Ag6Si2O7 [C2/m] | PBEsol | cell volume per atom 13.9 Å³/atom [measured: volume = 14.11 Å³/atom (diffraction)]
LaRu3B2 [P6/mmm] | PBEsol+DMFT | largest long-lived d-shell local moment in the paramagnetic state 0.118 μB | maximum equal-time d-shell moment 1.513 μB | quasiparticle mass enhancement factor m*/mb 1.191
HgInPS [R3m] | PBEsol (remark: doubtful: the gap is so narrow that the bands may be crossed or inverted) | calculated energy gap 0.06 eV
WNi2 [I4/mmm], in the unit cell of NbNi2 | r²SCAN | average nearest-neighbor distance 2.562 angstrom | average nearest-neighbor distance at the 10-coordinate W site 2.595 angstrom
Au3I2ClBr6 [C2/m] | SOGGA | formation enthalpy -0.12 eV per atom
Ta2CrFeRu2 [C2/m] | PBEsol | cell volume per atom 14.0 Å³/atom
In3Al2P3Sb2 [Imm2] | PBEsol | cell volume per atom 26.6 Å³/atom
Sr2Ag2PSb [P-6m2] | HSE12 | elastic stiffness constant C44 27.31 GPa | Poisson's ratio (Voigt–Reuss–Hill average) 0.242 | polycrystalline longitudinal sound velocity 4.041 km/s | transverse elastic wave velocity in the polycrystal 2.358 km/s | elastic Debye temperature θD 262.4 K